Simulation summary

CuCoSi4 [R-3m] (8 GPa) was studied in PBE, where its calculated band gap E_g equals 0.00 eV.

Within PW91, a sheet of GeSnSe4 (on the lattice of HfSnSe4) is found to have a calculated minimum vertical band gap of 0.540 eV.

Within r2SCAN, WCd2ZnN4 [Pc] (biaxially strained by +1.5% in the (001) plane) is found to have a hole conductivity effective mass (directional harmonic mean) of 1.265 m_e, an energy relative to the unstrained structure of 3.739 meV atom⁻¹ and an avg. in-plane stress (+ = tension) of 2.889 GPa.

In2O [Pn-3m] (at 2 GPa) was studied in r2SCAN, where its mean atomic volume equals 20.6 A^3/atom.

Within PBE, NiMnS2 [R-3m] (remark: doubtful) is found to have an electronic density of states near the Fermi level (within about 0.4 eV) of 0.504 states/eV per atom, a spin polarization near the Fermi level of 13.73 % and a maximum atom-resolved spin moment of 3.522 μ_B.

Within PBEsol, NbTaLi2O6 [R3] (remark: doubtful) is found to have an effective mass of electrons of 1.19 m_e.

In experiments on CsI (Pm-3m), the density is 4.51 g/cm³ (cubic, 298 K) and a = 4.567 Å (293 K, X-ray powder diffraction). Within PBE, CsCl-type cesium iodide is found to have a mass per unit volume of 4.250 g cm⁻³, a mean nearest-neighbour (NN) spacing of 4.040 Å, a lattice constant a of 4.665 Å and a mean I-site bond distance (CN = 8) of 4.040 Å.

Within CHGNet 0.3.0 (machine-learned potential), Co3NiAl4 [R3] (-1.5% uniaxial strain along [11-20]) is found to have an energy relative to the unstrained structure of 1.064 meV atom⁻¹ and an applied uniaxial stress (σ > 0 for tension) of -1.925 GPa.

Ti3HfO8 [Cm] (under biaxial strain of +2% in the (100) plane, other dimensions fixed) was studied in r2SCAN, where its calculated band gap E_g equals 2.35 eV.

Within rev-vdW-DF2, PtReS4 [P2/m] is found to have a mass per unit volume of 7.814 g cm⁻³, a mean nearest-neighbour (NN) spacing of 2.394 Å, a lattice constant a of 5.123 Å, a b-axis length of 3.339 Å, a c-axis lattice parameter of 6.334 Å and a β (conventional cell) of 92.22 deg.

Ti3TaSi4 [Pmmm] was studied in optB86b-vdW, where its heat of formation equals -0.47 eV atom⁻¹.

As measured, WO2 (P21/c) has a volume of 11.09 Å³/atom (diffraction). Within PET-MAD-S 1.6 (machine-learned potential), rutile-type tungsten dioxide is found to have a mean atomic volume of 11.0 A^3/atom.

TiSnPb2O6 [Imm2] was studied in PBE, where its mean atomic volume equals 13.6 A^3/atom.

Within AM05, Sn5ZnO6 [P4mm] is found to have an effective mass of electrons of 0.35 m_e.

Experimentally, unstrained BN (zinc blende (cubic), F-43m) has a highest zone-centre phonon of 1056 cm⁻¹ (Raman scattering). zinc-blende boron nitride (+3% strain applied along the [111] axis) was studied in PBEsol (remark: without LO-TO splitting), where its highest optical phonon frequency at Γ equals 1049 1/cm.

Within PET-OMat-S (machine-learned potential), Ni3Co3Mo2 [Pmmm] is found to have a bulk modulus B of 232 GPa.

SrPbTi2O6 [P4/mmm] was studied in HSE03, where its calculated minimum vertical band gap equals 3.054 eV.

Within PET-OMat-S+D3(BJ) (machine-learned potential), Ba2TiSnO6 [P4/mmm] (+2% biaxial strain in the (100) plane) is found to have an energy relative to the unstrained structure of 10.37 meV atom⁻¹ and an avg. in-plane stress (+ = tension) of 5.894 GPa.

Within LDA, SnZrCl8 [P2] (remark: doubtful) is found to have a hole conductivity effective mass (directional harmonic mean) of 1.428 m_e.

As measured, ZrTiO4 (alloy, Pbcn) has a band gap of 3.65 eV (diffuse reflectance at room temperature). ZrTiO4 [Cm] was studied in HSE06, where its calculated band gap E_g equals 4.72 eV.

Within AM05, α′-Ag3In [Pm-3m] is found to have a calculated band gap E_g of 0.00 eV.

Measurements on Al2O3 (R-3c) find a volume of 8.50 Å³/atom (diffraction). alumina [R-3] was studied in PET-MAD-S 1.6 (machine-learned potential), where its mean atomic volume equals 8.9 A^3/atom.

GeSi3 [Pmm2] (at 2 GPa) was studied in Tersoff (force field), where its mean atomic volume equals 20.2 A^3/atom.

Within PBEsol, SnHgMn2 [Pmmm] (biaxially strained by +4.5% in the (100) plane) is found to have a total magnetic moment per atom of 0.00 μB/atom.

BaMnPbBi [Imm2] (+3.6% uniaxial strain along [001]) was studied in PBE, where its electronic density of states near the Fermi level (within about 0.2 eV) equals 0.576 states/eV per atom, its maximum atom-resolved spin moment equals 3.845 μ_B, its energy relative to the unstrained structure equals 2.056 meV atom⁻¹ and its applied uniaxial stress (σ > 0 for tension) equals 0.612 GPa.

Within PBE, Co9WTa2 [R3m] (-0.75% strain applied along the [0001] axis) is found to have an electronic density of states near the Fermi level (within about 0.4 eV) of 0.933 states/eV per atom.

GeSi2 [Imm2] (biaxially strained by +0.8% in the (001) plane) was studied in Tersoff (force field), where its lowest optical-branch frequency at the BZ center (negative for an imaginary mode) equals 152.1 1/cm.

Within PBE, AsTaO4 [Cmmm] (remark: doubtful) is found to have a hole conductivity effective mass (directional harmonic mean) of 1.941 m_e.

Within PET-MAD-S 1.6 (machine-learned potential), RuSi2 [Fm-3m] (remark: doubtful: the cell is unstable against strain in DFT) is found to have a single-crystal elastic constant C11 of 137.1 GPa, a single-crystal elastic constant C12 of 142.1 GPa and a single-crystal elastic constant C44 of -32.79 GPa.

ReTiNb2 [P2/m] (under biaxial strain of +2.4% in the (001) plane, other dimensions fixed) was studied in PET-OMAD-S (machine-learned potential) (remark: without LO-TO splitting), where its highest optical phonon frequency at Γ equals 229 1/cm.

In experiments on ScIn3 (Pm-3m), a = 4.477 Å (Cu3Au type). Within PBE, AuCu3-type ScIn3 [Pm-3m] is found to have a mass per unit volume of 6.907 g cm⁻³, a mean nearest-neighbour (NN) spacing of 3.211 Å, a lattice constant a of 4.541 Å and a mean In-site bond distance (CN = 12) of 3.211 Å.

A sheet of CdCl2 (+2% uniaxial strain in its plane, at right angles to a shortest lattice vector) was studied in PBE, where its energy relative to the unstrained structure equals 1.104 meV atom⁻¹ and its uniaxial membrane stress (negative in compression) equals 0.461 N/m.